{"formula": "tetragonal DyVO4", "sg": "I4_1/amd", "xc": "v2-sregTM", "theoretical bandgap [eV]": 0.37, "observed": "optical gap 3.72 eV (roughly, at an unstated temperature, by diffuse reflectance, on a polycrystal)"}